First-principles data

Within GFN1-xTB (tight binding), monoclinic InGaAl₈P₁₀ (No. 6) is found to have a bulk modulus of 70 GPa. A two-dimensional crystal of monoclinic PtPdSe₂S₂ (No. 7) (1 monolayer) was studied in HSE06@PBE, where its calculated smallest direct gap equals 2.342 eV. Within MACE-MPA-0 (machine-learned potential), monoclinic Ga₅P₂As₃ (No. 8) is found to have a shear modulus (Hill average) of 39.04 GPa and a Young's modulus (Hill average) of 99.33 GPa. The point defect Nb_Ti in orthorhombic ZrTiO₄ (No. 51) (1/8 substitution) was studied in DFT-PBEsol, where its lattice constant a equals 3.905 Å, its lattice constant b equals 3.892 Å, its lattice constant c equals 10.14 Å, its mean distance from the doped site to its 6 nearest neighbours equals 1.990 Å and its change in volume per atom equals 0.826 %. In the lab, ZnGeP2 (I-42d) shows an electron affinity of 3.58 eV. Within DFT (LDA), the chalcopyrite ZnGeP₂(110) surface (t_film = 5.8 Å) is found to have an electron affinity of 5.34 eV. The (001) surface of MoSi2-type Au2Al (I4/mmm) (13.1 Å film) was studied in MACE-MPA-0 (machine-learned potential), where its surface energy equals 1.03 J/m². Within DFT-r2SCAN, the point defect As_Se (site 1 of 3) in trigonal Ti₂ZrS₃Se₃ (No. 156) (x_As = 8.33%) is found to have a density of states within about 0.4 eV of the Fermi level of 0.257 states/eV per atom. A two-dimensional crystal of Si₃As₂P was studied in r2SCAN+D3(BJ), where its ionization energy equals 5.62 eV. Within DFT-r2SCAN, the trigonal In₃Al₃SbP₂As₃(10-10) surface (No. 157) (t_film = 18.6 Å) is found to have an ionization energy of 5.14 eV. Within PBE+D3(BJ), ScTaSe2Te2 (P3m1) is found to have a lattice constant a of 3.559 Å and a lattice constant c of 13.57 Å. The point defect As_Ga× (site 5 of 7) in monoclinic Ga₇PAs₄Sb₂ (No. 8) (42-atom simulation cell, with respect to the elemental phases) was studied in DFT-PBEsol, where its formation energy equals 1.97 eV. Measurements on GaTe0.5Se0.5 (alloy, monoclinic, C2/m) find a band gap of 1.8 eV (nanostructure, photoluminescence). Within DFT (LDA), a two-dimensional crystal of trigonal Ga₂TeSe (No. 164) (N = 4 layers) is found to have a calculated smallest direct gap of 0.633 eV. Within DFT (LDA), the orthorhombic Zn₃SSe₂(100) surface (No. 36) (t_film = 11.7 Å) (remark: doubtful: it includes the strain energy of another functional's geometry) is found to have a surface energy of 0.50 J/m². the trigonal MnCo₂(0001) surface (No. 164) (t_film = 11.8 Å) was studied in DFT-r2SCAN (remark: doubtful), where its density of states within about 0.2 eV of the Fermi level equals 1.452 states/eV per atom. Within DFT-PBEsol, the point defect V_O× (site 2 of 3) in triclinic ZnSiO₃ (No. 2) (30-atom simulation cell, with respect to the elemental phases) is found to have a formation energy of 5.15 eV. Within HSE03, the trigonal ScInAlN₃(11-20) surface (No. 156) (t_film = 9.4 Å) is found to have a calculated band gap of 1.08 eV. Within DFT-PBE, the point defect V_O× (site 1 of 3) in θ-Al₂O₃ (30-atom simulation cell) is found to have a mean outward shift of the defect site's first shell of neighbours of -0.054 Å and a largest shift of a host atom of 0.212 Å. Within DFT-PBE, the point defect V_As× (next to 1 Al and 3 Ga) in trigonal Ga₂AlAs₃ (No. 156) (24-atom simulation cell) (remark: doubtful) is found to have a net spin moment of the cell of 0.311 μB and a largest spin moment on one atom of 0.029 μB. When unstrained AlPO4 (I-4) is measured, a = 4.85, c = 6.6 Å (diffraction). AlPO4 (I-4) (under -1.5% of biaxial strain in the (001) plane) was studied in DFT-PBEsol, where its lattice constant a equals 4.961 Å and its lattice constant c equals 7.458 Å. Within MACE-MPA-0+D3(BJ) (machine-learned potential), monoclinic BaSrHfZrO₆ (No. 15) is found to have an energy of mixing from BaSrHf2O6 and BaSrZr2O6 in the Cmcm structure of 1.034 meV/atom. Within PET-OMat-S (machine-learned potential), cubic Co₃RuSi₈ (No. 221) is found to have a shear modulus (Hill average) of 65.36 GPa, a Young's modulus (Hill average) of 174.2 GPa, an elastic constant C11 of 233.1 GPa, an elastic constant C12 of 143.0 GPa, an elastic constant C44 of 83.90 GPa and a highest zone-centre vibration of the computed cell of 393.3 cm⁻¹. Within DFT-PBE, monoclinic Al₇P₃Sb₄ (No. 5) is found to have a volume of 25.7 Å³ per atom. Within HSE06@PBE, the trigonal MgIn₂HfO₆(11-20) surface (No. 164) (t_film = 3.5 Å) is found to have a calculated smallest direct gap of 3.589 eV. the trigonal ScInAl₂N₄(11-20) surface (No. 156) (t_film = 5.0 Å) was studied in DFT-PBEsol, where its electron affinity equals 3.57 eV. Within DFT-PBEsol, the hexagonal NbCo₆Ge₆(10-11) surface (No. 191) (t_film = 11.2 Å) is found to have a calculated band gap of 0.00 eV. Within DFT-PBE, the point defect V_Sc× in rocksalt ScN (No. 225) (32-atom simulation cell) (remark: doubtful) is found to have a net spin moment of the cell of 1.002 μB. Measurements on Bi2O2Se (I4/mmm) find a formation enthalpy of -437.7 kJ/mol (298 K, temperature dependence of measured decomposition pressure). Within DFT-PBE, tetragonal Bi₂O₂Se (No. 139) is found to have a formation energy of -0.97 eV per atom. Within GFN1-xTB (tight binding), cubic Al₄As₃P (No. 215) is found to have a longitudinal speed of sound in a polycrystal of 5.598 km/s, a transverse speed of sound in a polycrystal of 2.948 km/s and an elastic Debye temperature of 352.8 K. The point defect Sb_Si in monoclinic Pt₄GeSi (No. 12) (1/4 substitution) was studied in DFT-PBE, where its density of states within about 0.4 eV of the Fermi level equals 0.277 states/eV per atom. Within DFT-PBEsol, the tetragonal NaPd₃(100) surface (No. 139) (t_film = 7.9 Å) is found to have a surface energy of 1.00 J/m². the B1 GaN(001) surface (t_film = 10.6 Å) was studied in SevenNet-0 (machine-learned potential), where its surface energy equals 0.58 J/m². When YNbO4 (C2/c) is measured, the volume is 12.22 Å³/atom (diffraction). Within SevenNet-0 (machine-learned potential), monoclinic YNbO₄ (No. 13) is found to have a volume of 12.7 Å³ per atom.